Simulation summary

Y2InGaO6 (P-6m2), +3.6% shear strain between [11-20] and [0001] / PBE0@PBE / computed E_gap: 4.42 eV
rock-salt sodium bromide, +1.5% (001) biaxial strain / PW91 / V/N: 27.9 Å³ per atom [experiment: unstrained NaBr (Fm-3m): volume 26.64 Å³/atom (diffraction)]